First-principles data

BLYP run on CuPt-ordered InAlP2 (space group R3m) finished: calculated minimum direct energy gap = 1.371 eV [experiment: In0.5Al0.5P (zincblende random alloy, F-43m): smallest direct gap 2.6 eV (film, low-temperature optical absorption)]
HSEsol run on CsGeI2Br (space group No. 47) finished: calculated minimum direct energy gap = 2.397 eV
HSE06@PBE run on orthorhombic NaTaO3 (space group Pnma), at 2 GPa finished: calculated minimum direct energy gap = 4.597 eV [experiment: NaTaO3 (orthorhombic, Pnma) at ambient pressure: band gap 4.1 eV (direct)]
PBEsol+D3 run on HgZn3S2Se2 (space group Amm2), +2% biaxial strain in the (010) plane, other dimensions held finished: calculated minimum direct energy gap = 0.588 eV
GGA-PBE run on SrH2 (strontium dihydride) (space group No. 62), at the lattice parameters of BaH2 finished: calculated minimum direct energy gap = 3.751 eV
GW (G₀W₀@PBE) run on orthorhombic stannous selenide (space group No. 62) finished: calculated minimum direct energy gap = 0.986 eV [experiment: smallest direct gap 1.3 eV (bulk)]
GGA-PBEsol run on ordered In0.5Ga0.5P (space group No. 115), at the lattice parameters of InGaAs2 finished: calculated minimum direct energy gap = 0.225 eV [experiment: unstrained In0.5Ga0.5P (alloy, F-43m): band gap 1.85 eV (direct)]
HSE03 run on AlIn3O6 (space group R3), +0.8% biaxial strain in the (0001) plane finished: calculated minimum direct energy gap = 2.912 eV
HSE06@PBE run on Cs2IBr (space group P4/mmm) finished: calculated minimum direct energy gap = 4.645 eV
LDA run on SnSi7 (space group P-43m) (remark: doubtful: the gap is so narrow that the bands may be crossed or inverted) finished: calculated minimum direct energy gap = 0.113 eV
GW (G₀W₀@PBE) run on MoSSe (space group No. 186), under uniaxial strain of +0.8% in the [1-100] direction (remark: doubtful) finished: calculated minimum direct energy gap = 2.155 eV
GGA-PBEsol run on Cd2ZnSeTe2 (space group No. 156) (remark: doubtful: the gap is so narrow that the bands may be crossed or inverted) finished: calculated minimum direct energy gap = 0.111 eV